Calculated properties

* Sr$_{3}$Al$_{2}$ZrO$_{8}$ (space group P-3m1, No. 164): r2SCAN shifted to the HSE06 gap absorption threshold for vertical transitions at α = 1 μm⁻¹ 5.17 eV, calculated excess of the optical onset over the energy gap 0.11 eV, absorption threshold for vertical transitions at α = 10 μm⁻¹ 5.83 eV, direct contribution to the absorption coefficient at 589 nm 0.00 per μm, ideal solar cell efficiency for a 0.5 μm thick absorber with direct absorption only 0.0 %
* SrGaAtO$_{6}$ (space group P-31c, No. 163): HSE06 calculated band gap E$_{g}$ 2.92 eV
* PdGaTeO$_{6}$ (space group C2/c, No. 15): r2SCAN electron DOS effective mass 1.7 m_e, effective density of states in the conduction band at 300 K 5.6e+19 cm⁻³, gap to the next-higher conduction band in the same spin channel 0.51 eV, energy offset to the CBM of the other spin channel 0.21 eV, hole effective mass 1.7 m_e, hole density-of-states effective mass 2.1 m_e
* RhGe$_{13}$Si$_{17}$P (space group P1, No. 1): r2SCAN atomic volume 20.9 Å3/atom
* Ac$_{4}$FeOS$_{6}$ (space group Cm, No. 8): r2SCAN net magnetic moment μ 0.00 μB/atom
* simple cubic Bi (space group Pm-3m): r2SCAN+rVV10 Bi–Bi nearest-neighbor distance 3.24 Å
* RbCdNpTe3 (space group P21/m): r2SCAN+rVV10 VB effective density of states at 300 K 1.1e+20 cm⁻³, energy offset ΔE to the next same-spin valence band 0.00 eV, absolute VBM↑–VBM↓ separation 0.95 eV
* LaCm$_{3}$(PO$_{4}$)$_{4}$ (space group Cm, No. 8): r2SCAN magnitude of the Cm spin magnetic moment with spin-orbit coupling 6.31 μB, total spin magnetization with SOC 6.84 μB per formula unit
* Ba4AgSb3O12 (space group Im-3m), 121Sb Mössbauer spectrum: r2SCAN Sb IS vs. InSb 6.08 mm/s, Sb quadrupole interaction eQV_zz 13.60 mm/s, V$_{zz}$(Sb) -31.0 ×10²¹ V/m², η of the EFG at Sb 0.00
* Pd12Sn3Bi (space group P4/mmm): r2SCAN Pd–Pd nearest-neighbor distance 2.81 Å, first-neighbor distance r(Pd–Sn) 2.81 Å, first-neighbor distance r(Pd–Bi) 2.85 Å
* HfMn$_{2}$Ge$_{2}$ (space group I4/mmm, No. 139): r2SCAN E$_{f}$ -0.33 eV atom⁻¹
* Ba6Cu11F34 (space group P-1): r2SCAN+U atomic volume 13.5 Å3/atom [experiment: volume = 13.69 Å³/atom (diffraction)]
* SrPtZn (space group Pnma): r2SCAN unscreened Drude ħω_p 4.22 eV, lowest unscreened intraband plasma energy over electric-field directions 3.74 eV, lowest volume plasmon energy E$_{p}$ 6.85 eV, solar absorptivity of the opaque material 44 %, visible light transmittance of a 10 nm film 26 %, spectral width of the hyperbolic regime 0.00 eV
* Nd$_{2}$SnS$_{5}$ (space group Pbam, No. 55): r2SCAN splitting of the top two valence bands 0.15 eV
* BaGa$_{4}$Ge$_{3}$ (space group P4/mmm, No. 123): r2SCAN average net Bader charge per Ba atom 1.25 e, average net Bader charge per Ga atom 0.06 e, average net Bader charge per Ge atom -0.49 e
* LaRh$_{2}$Pt (space group R-3m, No. 166): r2SCAN (remark: metallic, and in good metals electrons carry most of the heat) K/μ 2.77, v$_{l}$ 4.48 km s⁻¹, shear wave velocity 2.21 km s⁻¹, Debye velocity 2.48 km s⁻¹, Debye temperature 280 K, minimum lattice thermal conductivity κ$_{min}$ 0.71 W/m-K
* KBaNpS4 (space group I4mm): r2SCAN+rVV10 K 3p electron count per atom (filled states) 6.0, normalized first moment of the occupied K 3p projected density of states about the VBM -13.33 eV, Ba 5p electron count per atom (filled states) 6.0, normalized first moment of the occupied Ba 5p projected density of states about the VBM -12.84 eV, Np 6d electron count per atom (filled states) 2.8, Np 5f electron count per atom (filled states) 3.9
* ordered Mg$_{0.5}$Zn$_{4.5}$Ag (space group P6/mmm, No. 191): r2SCAN CIE 1976 lightness 91, CIELAB a* 0.00, color parameter b* -3, CIELAB chroma C* 3
* Ba$_{6}$PtZn (space group P-31c, No. 163): r2SCAN net magnetic moment μ 0.02 μB/atom
* Sr2Cu2TeSF2 (space group P4mm): r2SCAN splitting of the top two valence bands 0.00 eV
* C$_{24}$H$_{32}$CuN$_{4}$O$_{6}$ (space group P-1, No. 2): r2SCAN+rVV10 net magnetization 0.020 T
* Gd$_{3}$Mg$_{3}$TlIn$_{2}$ (space group P-62m, No. 189): r2SCAN mean Bader basin volume V$_{Bader}$ of Gd 22.0 Å^3, mean Bader basin volume V$_{Bader}$ of Mg 9.0 Å^3, mean Bader basin volume V$_{Bader}$ of Tl 50.9 Å^3, mean Bader basin volume V$_{Bader}$ of In 44.8 Å^3
* Y(TeO$_{3}$)Br (space group Pnma, No. 62): r2SCAN Br 4p electron count per atom (filled states) 5.5, normalized first moment of the occupied Br 4p projected density of states about the VBM -0.88 eV, O 2p electron count per atom (filled states) 5.0, normalized first moment of the occupied O 2p projected density of states about the VBM -2.31 eV
* Ca$_{2}$La$_{3}$Pt$_{2}$ (space group C2/m, No. 12): r2SCAN 400–700 nm absorption cross section per volume of a sphere in water in the small-particle limit 32 μm²/μm³, 700–1350 nm absorption cross section per volume of a sphere in water in the small-particle limit 5.6 μm²/μm³